Simulation summary

Crystal, Space group, System, Method, Remark, Result, expt.
ordered MgSe₀.₅Te₀.₅, No. 160, -, r2SCAN+SOC, -, computed band gap 2.1 eV, -
K1 La1 O6 Ti2, No. 38, +1% (001) biaxial strain, PET-MAD-S 1.6 (machine-learned potential), -, ΔE vs. the undeformed cell 2.605 meV per atom; mean in-plane stress σ_∥ (positive = tensile) 3.433 GPa, -
ordered Ta₀.₇₅Nb₀.₂₅Ru, No. 139, +2.4% [001] uniaxial strain, DFT (PBE), -, atomic volume 16 Å³/atom, -
As1 O4 Sc1, No. 82, -, DFT (r2SCAN), -, atomic volume 23 Å³/atom, -
ordered In₀.₅Al₀.₅P, No. 156, "P3m1 site ordering, fraction of unlike pairs = 33%", DFT (PBEsol), -, computed band gap 1.2 eV, "In0.5Al0.5P (alloy, F-43m): smallest direct gap = 2.69 eV (film, 5 K)"
ordered Ga₀.₁₂₅Al₀.₈₇₅P, No. 6, -1% [010] uniaxial strain, DFT (PBEsol), without LO-TO splitting, highest Γ-point phonon frequency 437 cm⁻¹, -
alpha-Zr, -, +3% (101̄0) biaxial strain, DFT (r2SCAN), -, atomic volume 24 Å³/atom, unstrained Zr (P63/mmc): volume = 23.28 Å³/atom (diffraction)
ordered KCl₀.₇₅Br₀.₂₅, No. 47, +1.2% (010) biaxial strain, LAK, -, electron effective mass m* 0.38 m_0, -
Cu1 Ir1 Lu4 Zn2, No. 166, -, DFT (r2SCAN), -, formation energy -0.6 eV per atom, -
Al1 Ga1 In2 O6, No. 146, +2% (112̄0) biaxial strain, DFT (PBEsol), -, ΔE vs. the undeformed cell 7.712 meV per atom; mean in-plane stress σ_∥ (positive = tensile) 5.801 GPa, -
Fe1 Ga4 Mn1 O8, No. 216, -3.6% [110] uniaxial strain, PET-OMat-S (machine-learned potential), not the ground state, "ΔE vs. the undeformed cell 7.890 meV per atom; σ (uniaxial, tension positive) -6.492 GPa", -
Ge1 Mg1 O3, No. 12, -, DFT (PBE), -, electron effective mass m* 0.34 m_0, -
F1 Li1, No. 225, -, AM05, -, computed smallest valence-to-conduction band gap at the same k-point 8.868 eV, "band gap = 13.6 eV (direct, at zone centre)"
NaCl-type SnP, -, -3% [001] uniaxial strain, MACE-MPA-0 (machine-learned potential), -, "ΔE vs. the undeformed cell 11.97 meV per atom; σ (uniaxial, tension positive) -6.304 GPa", -
Mg2HgZnO4, Imm2, -, DFT (PBEsol), -, DOS near E_F (about ±0.4 eV) 0.065 states/eV per atom, -
Al2 Se2 Te1, No. 160, -, r2SCAN+rVV10, -, DOS near E_F (about ±0.2 eV) 0.187 states/eV per atom, -